First-principles data

LDA predicts that TaNb₂VO₁₀ (Pm, #6) (pressurized to 12 GPa) (remark: doubtful) has an electron effective mass of 2.09 m_0.
PBE+U predicts that KMnZrF₇ (Cmcm, #63) has a maximum local spin moment of 4.690 μ_B.
PBEsol gives HgZn₄S₃Se₂ (Cm, #8) an average volume per atom of 21.6 Å³/atom.
PET-OMat-S+D3(BJ) (machine-learned potential) predicts that ZrGe5N8 (R-3m) has an average volume per atom of 10.7 Å³/atom.
PBEsol gives Cs₂AgInBr₃Cl₃ (Fmm2, #42) a lattice parameter along the a axis of 10.43 Å, a b-axis lattice constant of 10.87 Å, a lattice constant c of 10.68 Å, a density ρ of 4.580 g/cm3 and an average nearest-neighbor distance of 2.831 Å.
LDA predicts that InGa2AlAs4 (Cm) has an electron effective mass of 0.04 m_0.
LDA gives rock-salt TiC (Fm-3m) an average volume per atom of 9.7 Å³/atom. In experiments on it, the volume is 10.13 Å³/atom (diffraction).
AM05 predicts that MnFePt₆ (Fm-3m, #225) (remark: doubtful: it includes the strain energy of another functional's geometry) has an E_form of -0.25 eV per atom.
MACE-MPA-0 (machine-learned potential) gives Y₂TaNbO₈ (C2, #5) a G_VRH of 62.60 GPa, a Young's modulus (Voigt–Reuss–Hill average) of 163.6 GPa, a Poisson's ratio from the Hill-averaged bulk and shear moduli of 0.307, a longitudinal sound speed in the polycrystalline material of 5.978 km/s, an aggregate shear-wave velocity V_S of 3.155 km/s and a Debye temperature Θ_D from the average sound velocity of 449.4 K.
HSE06@PBE predicts that Be3ZnO3Se (Pm) (+0.75% uniaxial strain along [100]) has a calculated direct band gap of 1.253 eV.
rigid-ion Morse (force field) gives rock-salt NiO ((001)-plane biaxial strain: -1%) (remark: not the ground state) an average volume per atom of 9.1 Å³/atom. Experiment gives unstrained NiO (Fm-3m) a volume of 9.11 Å³/atom (diffraction).
revPBE gives HfS2 (I-42d) a calculated bandgap energy of 2.01 eV. When HfS2 (hexagonal) is measured, the band gap is 2.0 eV (indirect).
r2SCAN predicts that TaWSi₂C₄ (P3m1, #156) ((0001)-plane biaxial strain: -1.6%) has a lattice parameter along the a axis of 3.118 Å, a lattice constant c of 11.09 Å, a density ρ of 8.346 g/cm3, an average nearest-neighbor distance of 1.936 Å, a minimum distance from Ta to its nearest neighbors of 2.042 Å and a longest Ta–neighbour distance in the first coordination sphere of 2.160 Å.
r2SCAN gives Zn₄SSe₃ (Cc, #9) an average volume per atom of 21.9 Å³/atom.
MACE-MPA-0 (machine-learned potential) gives Ti₂Pt₂GeSi (Pmn2₁, #31) a bulk modulus B_0 of 192 GPa.
PBEsol predicts that Ta₃Mo₃N₄ (P4mm, #99) has a DOS within ~0.2 eV of E_F of 0.335 states/eV per atom.